Crystal	Symmetry	Case	measured	Method	Remark	Result
Mo2PbSrO8	I-4, No. 82	-	-	HSE06+BSE	-	energy of the first bright exciton 3.706 eV; real part of the complex refractive index at 589 nm with excitonic effects 2.268
Fe2Sr3O4Br2	I4/mmm, No. 139	-	-	r2SCAN meta-GGA	-	formation energy -2.29 eV per atom
Ni2PdCo3Fe2	Cmmm, No. 65	-	-	DFT (PBEsol)	-	lattice constant a 7.133 Å; lattice constant b 7.166 Å; c 3.499 Å; ρ_calc 9.512 g/cm^3; average nearest-neighbor distance 2.473 Å
HfTiRhCu3	P4mm	on the lattice of HfTiRhAu3	-	DFT-LDA	-	density of states N(E) averaged over approximately EF ± 0.2 eV 0.720 states/eV per atom; spin polarization near the Fermi level 9.79 %; largest atomic spin magnetic moment 0.165 μ_B
MoRh3Pt4	I4/mmm	-	-	PET-OMat-S (machine-learned potential)	-	second-order elastic constant C44 138.4 GPa; isotropic Poisson ratio (VRH) 0.316; polycrystalline longitudinal sound velocity 4.817 km/s; polycrystalline shear wave velocity 2.501 km/s; θD from the mean sound velocity 338.2 K
CdO	P63mc	-	CdO (Fm-3m): volume = 12.94 Å³/atom (diffraction)	r2SCAN meta-GGA	-	atomic volume 16.5 Å^3/atom
Ga2CdZnCu2S6	P1, No. 1	under biaxial strain of -1.2% in the (001) plane	-	DFT-LDA	-	theoretical lowest direct band-gap energy E_dir 0.555 eV
GaLaO3	Imma, No. 74	-	GaLaO3 (Pnma): band gap = 4.4 eV	HSE12	-	theoretical bandgap 5.77 eV
ordered ZnS0.5Te0.5	I-42d, No. 122	-	-	HSE06 hybrid DFT	-	formation energy -0.76 eV per atom
BiScO4	Cmmm, No. 65	at 2 GPa	-	LMBJ	-	electron band mass 0.37 m_e
Zr4P3O	Cmmm, No. 65	-	-	r2SCAN meta-GGA	-	formation energy -1.65 eV per atom
MoBiN3	Ama2, No. 40	-2% [100] uniaxial strain	-	SevenNet-l3i5 (machine-learned potential)	-	ΔE vs. the undeformed cell 2.876 meV/atom; tension-positive uniaxial stress -2.784 GPa
PdCo2Nb3Si3	P3m1, No. 156	-	-	SevenNet-l3i5 (machine-learned potential)	-	arithmetic mean of the Voigt and Reuss shear moduli 32.86 GPa; polycrystalline Young's modulus (Hill) 92.08 GPa; second-order elastic constant C11 191.5 GPa; second-order elastic constant C12 140.3 GPa; second-order elastic constant C13 137.1 GPa; second-order elastic constant C33 186.3 GPa
SnHfS4	C2/m, No. 12	-	-	LAK	doubtful: it includes the strain energy of another functional's geometry	formation energy -1.12 eV per atom
YZnGa	P-6m2	-	-	PET-OMAD-S (machine-learned potential)	-	formation energy -0.61 eV per atom
Ni4PdTi	F-43m, No. 216	-	-	DFT (PBEsol)	-	density of states N(E) averaged over approximately EF ± 0.2 eV 1.063 states/eV per atom
MnB4	Immm, No. 71	under biaxial strain of +1% in the (001) plane	-	r2SCAN meta-GGA	-	theoretical bandgap 0.00 eV
Cd2Pb3Te5	R-3m, No. 166	-	-	MACE-MPA-0 (machine-learned potential)	without LO-TO splitting	top zone-centre optical mode 123 cm^-1
Pb3CaGe2O8	C2, No. 5	ε = +1% along [010], all other strain components zero	-	r2SCAN meta-GGA	doubtful	orientationally averaged effective hole mass (harmonic average) 1.647 m_e
InAuSe2	R-3m, No. 166	-	-	PET-OMAD-S (machine-learned potential)	-	formation energy -0.24 eV per atom
Ga2Y6N	Fm-3m, No. 225	-	-	revTPSS	doubtful: it includes the strain energy of another functional's geometry	formation energy -0.67 eV per atom
Ga3In2As3Sb2	R3m, No. 160	-	-	PET-OMAD-S (machine-learned potential)	-	formation energy -0.15 eV per atom
SnIrTe4	C2/m, No. 12	P2/m configuration, 0% heteroatomic pairs	-	DFT (PBEsol)	-	total energy with respect to the C2/m-ordered phase 45.45 meV/atom
Nb3FeCu	Fmmm	-	-	r2SCAN meta-GGA	-	maximum distance from Nb to its first-shell neighbors 3.216 Å